Simulation summary

formula  symmetry  system  method  remark  result  measured
delafossite PdCoO2  R-3m  +1.5% uniaxial strain along [0001]  HSE12s  without LO-TO splitting  ω_max(Γ) 764 1/cm  unstrained PdCoO2 (delafossite, R-3m): highest zone-centre phonon 730 cm⁻¹ (single crystal)
MoPt  Amm2, No. 38  -  WC  -  density of electronic states g(E) within roughly 0.2 eV on either side of the Fermi level 0.710 states/eV per atom  -
K2NaYI6  R3, No. 146  -  WC  doubtful: it includes the strain energy of another functional's geometry  ΔH_f -1.81 eV/atom  -
β-Si3N4  P63/m, No. 176  biaxially strained by +1.5% in the (0001) plane, cell otherwise fixed  hybrid DFT (HSE06)  -  computed E_g (direct) 6.040 eV  unstrained Si3N4 (cubic spinel, Fd-3m): band gap 4.8 eV (powder, soft X-ray absorption and emission spectroscopy)
AgAlSeS  Cc  -  MACE-MPA-0 (machine-learned potential)  -  ΔH_f -0.69 eV/atom  -
Cu2CdSnSSe3  Cm  +3% uniaxial strain along [010]  DFT (LDA)  without LO-TO splitting  ω_max(Γ) 308 1/cm  -
3R-AgInO2  -  +2% strain applied along the [11-20] axis  DFT (LDA)  -  computed E_g (direct) 1.014 eV  unstrained AgInO2 (3-layer polytype, R-3m): smallest direct gap 3.0 eV (powder, diffuse reflectance)
NaSe  Immm, No. 71  -  DFT (r2SCAN)  -  density of electronic states g(E) within roughly 0.2 eV on either side of the Fermi level 0.323 states/eV per atom; ⟨v_F⟩ 6.707 10⁵ m/s  -
ordered Mg0.5Hg0.5S  R-3m, No. 166  -  PET-OMAD-S+D3(BJ) (machine-learned potential)  -  G_H 24.15 GPa; Young's modulus (Voigt–Reuss–Hill average) 62.49 GPa; elastic stiffness c11 64.98 GPa; elastic stiffness c12 23.22 GPa; elastic stiffness c13 32.39 GPa; elastic stiffness c33 211.6 GPa  -
Ga4TeSe2S  Pm, No. 6  -  rVV10  -  lowest zone-center optical phonon frequency (negative if imaginary) 52.45 1/cm  -
Cs2PtCl2Br2  Pmm2, No. 25  -  DFT (r2SCAN)  -  mean atomic volume 39.8 Å³ per atom  -
TaRuNiCu  Pmmm, No. 47  biaxially strained by -2.4% in the (001) plane, cell otherwise fixed  DFT-PBEsol  without LO-TO splitting  ω_max(Γ) 284 1/cm  -
YGaH6  R-3m  -  DFT (r2SCAN)  -  mean atomic volume 8.5 Å³ per atom  -
Ti2VMoC4  P2/m  -  PET-MAD-S 1.6 (machine-learned potential)  -  B_0 251 GPa  -
MnGe4SSe4  R3m, No. 160  -  WC  not the ground state  max. atomic spin moment m_s 4.317 Bohr magnetons  -
ScZrNi2  P4/mmm  -  MACE-MPA-0 (machine-learned potential)  -  G_H 39.20 GPa; Young's modulus (Voigt–Reuss–Hill average) 105.1 GPa; elastic stiffness c11 166.9 GPa; elastic stiffness c12 82.65 GPa; elastic stiffness c13 80.26 GPa; elastic stiffness c33 168.2 GPa  -